Computed values

1. Hf2Co [I4/mcm]: HSE12+SOC volume 17.9 Å³/atom
2. tetragonal Ti3Co2Cu2 [I4/mmm], pressure: 6 GPa: EAM (force field) volume 13.4 Å³/atom
3. tetragonal Ag8Fe [I4/mmm]: HSE12 (remark: not the ground state) calculated band gap 0.00 eV
4. rhombohedral BaLiZnAl [R3m], at the lattice parameters of BaCuZnAl: r2SCAN mean distance to the nearest neighbour 2.736 Å, mean distance from the Li site to its 6 nearest neighbours 2.620 Å
5. tetragonal Mn2Ta2CSi2 [I4/mmm]: PET-OMat-S (machine-learned potential) elastic constant C44 77.73 GPa, Poisson's ratio (Hill average) 0.284, longitudinal speed of sound in a polycrystal 5.877 km/s, transverse speed of sound in a polycrystal 3.228 km/s, elastic Debye temperature 458.4 K
6. tetragonal CsKNa2Mg4Bi4 [I4mm]: mBJ mean electron mass 0.15 m_e
7. HfTi7O16 [P1], +1% uniaxial strain along [001]: GW (G0W0 from r2SCAN) calculated band gap 3.90 eV
8. tetragonal HgMoIr2 [P4/mmm]: PBEsol+DMFT largest lasting moment of a d shell in the paramagnet 0.084 μB, largest instantaneous moment of a d shell 1.751 μB, mass enhancement of the quasiparticles 1.040
9. beta-HgS [F-43m]: r2SCAN volume 26.2 Å³/atom; vs measured: volume = 25.05 Å³/atom (diffraction)
10. tetragonal Nb3Mo5 [P4/mmm]: r2SCAN+SOC density of states within about 0.2 eV of the Fermi level 0.475 states/eV per atom
11. trigonal NiCo2Pd [P3m1]: PET-OMat-S (machine-learned potential) shear modulus (Hill average) 81.14 GPa, Young's modulus (Hill average) 212.2 GPa, elastic constant C11 311.1 GPa, elastic constant C12 142.4 GPa, elastic constant C13 104.2 GPa, elastic constant C33 333.7 GPa
12. trigonal TiSnS2Se2 [P-3m1]: rev-vdW-DF2 elastic constant C44 7.85 GPa, Poisson's ratio (Hill average) 0.268